compound  space group  case  method  remark  result  measured
CuScAsCl  R3m  on the lattice of CuAlAsCl  r2SCAN+rVV10  doubtful  ⟨v_F⟩ 3.379 10⁵ m/s  -
CoFeMn2  P4/mmm, tetragonal  +1% uniaxial strain along [001]  GGA-PBEsol  -  ⟨v_F⟩ 2.444 10⁵ m/s; spin polarization ratio near the Fermi energy 75.18 %; largest on-site spin moment 2.318 Bohr magnetons; energy relative to the unstrained structure 0.577 meV per atom; uniaxial tensile stress (negative in compression) 1.562 GPa  -
Ag2AuSb  P-6m2, hexagonal  -  GGA-PBEsol  doubtful  ⟨v_F⟩ 9.669 10⁵ m/s  -
Se  Pmma, orthorhombic  -1.2% biaxial strain in the (100) plane  LDA  doubtful  ⟨v_F⟩ 11.65 10⁵ m/s  -
SnHgSeTe  R3m, rhombohedral  -  WC  doubtful  ⟨v_F⟩ 8.036 10⁵ m/s  -
HfTe2  P-3m1  -  PBE+D3(BJ)  doubtful  ⟨v_F⟩ 5.126 10⁵ m/s  -
hexagonal NiS  -  +2% uniaxial strain along [1-100]  LDA  doubtful  ⟨v_F⟩ 3.550 10⁵ m/s  -
CrTiSb2  P-3m1, trigonal  -  AM05  -  ⟨v_F⟩ 2.267 10⁵ m/s; largest on-site spin moment 2.378 Bohr magnetons  -
ZrBr  R-3m, rhombohedral  -  LDA (VWN)  -  ⟨v_F⟩ 1.976 10⁵ m/s  -
L12 Pt3Ti  -  +1% biaxial strain in the (110) plane  GGA-PBEsol  -  ⟨v_F⟩ 2.720 10⁵ m/s; energy relative to the unstrained structure 4.340 meV per atom; average in-plane normal stress (+ tensile, − compressive) 4.809 GPa  -
IrCu  R-3m  started as C2/m  GGA-PBEsol  -  ⟨v_F⟩ 3.788 10⁵ m/s  -
Al2Ga  P-3m1, trigonal  -2.4% biaxial strain in the (0001) plane  LDA  doubtful  ⟨v_F⟩ 13.06 10⁵ m/s  -
CsCl-type MgRh  Pm-3m, cubic  -  GGA-PBEsol  -  ⟨v_F⟩ 5.803 10⁵ m/s; G_VRH 64.05 GPa; Hill-averaged Young's modulus 164.9 GPa; elastic constant C11 187.5 GPa; elastic constant C12 99.96 GPa; elastic constant C44 82.64 GPa  -
ZrHfN2  P-6m2, hexagonal  -0.8% biaxial strain in the (0001) plane  GGA-PBE  doubtful  ⟨v_F⟩ 4.903 10⁵ m/s  -
WC-type HfN  -  at 5 GPa  r²SCAN  doubtful  ⟨v_F⟩ 3.525 10⁵ m/s  -
NiMnP2  P-3m1, trigonal  on the lattice of MnNiAs2  GGA-PBE  doubtful  ⟨v_F⟩ 4.551 10⁵ m/s  -
Ni2CoFe  Cm, monoclinic  -  LDA  -  ⟨v_F⟩ 2.595 10⁵ m/s; largest on-site spin moment 2.353 Bohr magnetons  -
Ag  -  -  GGA-PBEsol  -  ⟨v_F⟩ 14.16 10⁵ m/s; G_VRH 34.61 GPa; Hill-averaged Young's modulus 94.73 GPa; elastic constant C12 108.0 GPa; elastic constant C44 52.88 GPa; polycrystalline transverse sound velocity 1.793 km s⁻¹  shear modulus 30 GPa (bulk), Young's modulus 75.8 GPa (fcc, average), C12 89.7 GPa (single crystal, 293 K, isothermal), C44 46.1 GPa (fcc, 298 K), transverse speed of sound 1.66 km/s (polycrystal)
CoAgZn2  P4/mmm  -0.5% biaxial strain in the (001) plane  GGA-PBEsol  -  ⟨v_F⟩ 4.644 10⁵ m/s  -
TiS2  P-3m1, trigonal  +3% biaxial strain in the (0001) plane  LDA  -  ⟨v_F⟩ 2.859 10⁵ m/s; energy relative to the unstrained structure 16.46 meV per atom; average in-plane normal stress (+ tensile, − compressive) 4.923 GPa  -
CsCl-type AlIr  -  -  PW91  -  ⟨v_F⟩ 4.707 10⁵ m/s  -
B2 CoFe  -  -  GGA-PBE  doubtful  ⟨v_F⟩ 3.431 10⁵ m/s  -
NiCu3  Pmmm  -  AM05  -  ⟨v_F⟩ 4.827 10⁵ m/s  -
AgMo  Pm-3m, cubic  -  GGA-PBEsol  doubtful  ⟨v_F⟩ 4.071 10⁵ m/s  -